Computed values

HSE12s run on Nb2B [R-3m] finished: DOS near E_F (about ±0.2 eV) = 0.829 states/eV per atom
DFT (LDA) run on SiBiSe3 [P-31m], with the lattice vectors of SiBiTe3 (remark: without LO-TO splitting) finished: ω_max(Γ) = 544 1/cm
HISS+SOC run on Y3CuAl5 [P-62m] finished: theoretical band gap = 0.0 eV
DFT-PBEsol run on Zr3Ti [Pm-3m] finished: DOS near E_F (about ±0.4 eV) = 1.516 states/eV per atom, highest phonon frequency at q = 0 for the cell used in the calculation = 199.7 1/cm, ΔH_mix from the Fm-3m end members Zr and Ti = 27.95 meV per atom
DFT-r2SCAN run on PtNi2Si4 [R-3m], at 3 gigapascals finished: a-axis length = 3.648 angstrom, cell length c = 24.32 angstrom, ρ_calc = 7.552 g/cm^3, nearest-neighbor distance averaged over all atoms = 2.326 angstrom, shortest Pt nearest-neighbour distance = 2.503 angstrom, largest Pt–ligand distance in the first coordination shell = 2.541 angstrom
DD-r2SCANH+SOC run on LaScO3 [P-6m2] finished: theoretical band gap = 4.1 eV [measured: LaScO3 (Pnma): band gap = 6.0 eV (onset of optical conductivity)]
WC run on L12 NiPt3 (remark: doubtful) finished: spin polarisation near the Fermi level = -43.65 %
DFT-r2SCAN run on SrH4O2Cl2 [C2/m] finished: mean atomic volume = 17 A^3/atom [measured: SrH4O2Cl2 (C2/c): volume = 13.43 Å³/atom (300 K, diffraction)]
DFT-HSE06 run on SrPbO2 [Pmc21] finished: theoretical band gap = 2.1 eV
SOGGA run on Ta2Ti2GeSi [P4mm] finished: C33 = 367.3 GPa, C44 = 90.45 GPa, polycrystalline Poisson's ratio ν (Hill average) = 0.309
r2SCAN+SOC run on LaCuSb2 [P4/nmm] (remark: doubtful) finished: DOS near E_F (about ±0.2 eV) = 0.280 states/eV per atom
PET-MAD-S 1.6+D3(BJ) (machine-learned potential) run on RbLiCdTe2 [I-4m2] finished: mean atomic volume = 31 A^3/atom